formula; symmetry; case; method; remark; result; experiment
ScFeGe; P-62m; -; LDA; -; "calculated density 6.705 g/cm3; mean nearest-neighbour distance 2.491 angstrom; unit cell dimension a 6.571 angstrom; unit cell dimension c 3.446 angstrom; mean distance d_avg of the 12 nearest atoms from the Fe site 2.724 angstrom"; a = 6.547 Å
Y3Sc3FeSb2; Amm2; -1% [010] uniaxial strain; BLYP; -; computed E_gap 0.00 eV; -
ordered W0.5Mo0.5O3; P4/mmm; -; PBE; doubtful; electronic DOS in a window of about ±0.2 eV centered on the Fermi energy 0.078 states/eV per atom; -
AsInS2Te; Imm2; -; PBEsol; doubtful: it includes the strain energy of another functional's geometry; formation enthalpy -0.13 eV per atom; -
CaHgCl4; -; sheet; HSEsol; -; computed direct band gap 3.978 eV; -
Al5GaAs6; P31m; -; PBE0@PBE; -; computed direct band gap 2.765 eV; -
1T-tin disulfide; -; -; HSE06@PBE; -; computed direct band gap 2.589 eV; smallest direct gap 2.88 eV (CdI2 type (C6), direct transition, optical absorption)
LaNbO4 (lanthanum niobate); I4_1/a; -; HSE06@PBE; -; computed E_gap 6.18 eV; LaNbO4 (monoclinic fergusonite, C2/c): band gap 4.35 eV (powder, UV-vis diffuse reflectance)
TiWSi4; F222; -0.8% (001) biaxial strain; PBEsol; -; "electronic DOS in a window of about ±0.2 eV centered on the Fermi energy 0.331 states/eV per atom; E(ε) − E(0) 2.035 meV per atom; mean in-plane stress σ_∥ (positive = tensile) -2.825 GPa"; -
Mg2CdZnTe4; P3m1; P3m1 order with 10% unlike pairs; LDA; doubtful: the cell isn't fully relaxed; configurational energy relative to the ordered P3m1 structure containing 20% unlike pairs -0.302 meV per atom; -
CuGaAsBr; I212121; -; PBE; -; V/N 24.9 Å^3/atom; -
scheelite-type rubidium pertechnetate; -; -; PBEsol; -; computed direct band gap 3.576 eV; -
Hf2VRh; P4/mmm; ordered, space group P4/mmm, 33% unlike pairs; PBEsol; -; "unit cell dimension a 3.217 angstrom; unit cell dimension c 6.561 angstrom; calculated density 12.49 g/cm3; mean nearest-neighbour distance 2.802 angstrom"; -
In5N3As2; I-4m2; -; PBEsol; -; formation enthalpy 0.00 eV per atom; -
ordered Ta0.4Nb0.6N; C2/m; -; r²SCAN; -; formation enthalpy -1.11 eV per atom; -
Ta2MoVC4; C2/m; +1% (001) biaxial strain; RPBE; -; electronic DOS in a window of about ±0.2 eV centered on the Fermi energy 0.403 states/eV per atom; -
TaNbW2S4Se4; P-6m2; (0001) plane strained biaxially by +1.6%, remaining dimensions unchanged; optB88-vdW; doubtful: it includes the strain energy of another functional's geometry; E(ε) − E(0) -7.622 meV per atom; -
In2NBr; R3m; in the In2NI lattice; PBE+D3(BJ); -; "mean nearest-neighbour distance 2.546 angstrom; mean distance d_avg of the 4 nearest atoms from the Br site 3.027 angstrom"; -
CuAu-ordered Ga2PAs; P-4m2; -; PBEsol; -; V/N 21.3 Å^3/atom; -
PtSi (platinum silicide); P2_13; in the CoSi lattice; SevenNet-0 (machine-learned potential); -; wavenumber of the lowest-lying optical phonon at the Brillouin zone centre (negative if imaginary) 95.22 1/cm; -
Sr2RuSnO6; I4/m; -; TPSS; -; magnetic moment 0.20 μB per atom; -
YLuTa2O8; P2; -; SevenNet-l3i5 (machine-learned potential); -; "VRH shear modulus G 46.81 GPa; isotropic Young's modulus in the Voigt–Reuss–Hill (VRH) scheme 117.2 GPa; Voigt-Reuss-Hill Poisson ratio ν_VRH 0.251; v_L (polycrystal) 4.135 km s⁻¹; transverse acoustic velocity v_T in polycrystalline form 2.383 km s⁻¹; elastic Debye temperature θ_D 338.1 K"; -
Pd6GeSi2; P-6; +2% uniaxial strain along [0001]; r²SCAN; -; V/N 14.5 Å^3/atom; -
PbGe7; Pmm2; +3% shear deformation between [100] and [010]; GFN1-xTB (tight binding); -; "electronic DOS in a window of about ±0.2 eV centered on the Fermi energy 0.053 states/eV per atom; E(ε) − E(0) 1.607 meV per atom; shear stress component 0.646 GPa"; -
Ga3PSb2; I4/mmm; -; r2SCAN+rVV10; doubtful: it includes the strain energy of another functional's geometry; formation enthalpy 0.10 eV per atom; -
TiN (titanium nitride); -; -; r2SCAN+rVV10; -; V/N 9.5 Å^3/atom; volume 9.51 Å³/atom (diffraction)
Sr2PbNbO6; P4mm; -; MACE-MPA-0 (machine-learned potential); -; wavenumber of the lowest-lying optical phonon at the Brillouin zone centre (negative if imaginary) -40.97 1/cm; -
AuGaGeTe4; Aem2; -; PBE; -; formation enthalpy -0.12 eV per atom; -
ZrNb7N8; C2/m; -; PBE; -; "unit cell dimension a 20.74 angstrom; cell parameter along the b axis 3.115 angstrom; unit cell dimension c 5.465 angstrom; calculated density 8.079 g/cm3; mean nearest-neighbour distance 2.199 angstrom; interaxial angle β in the conventional cell 96.33 deg"; -
Sb2O3; P42/mcm; on the lattice of Y2O3; r²SCAN; doubtful; electronic DOS in a window of about ±0.2 eV centered on the Fermi energy 0.080 states/eV per atom; -
Li4TaRh3O8; R-3m; -; vdW-DF2; -; V/N 10.9 Å^3/atom; -
Sc2Si2O7 (scandium disilicate); P2_1/m; -; r2SCAN+D3(BJ); -; V/N 11.1 Å^3/atom; Sc2Si2O7 (C2/m): volume 11.47 Å³/atom (diffraction)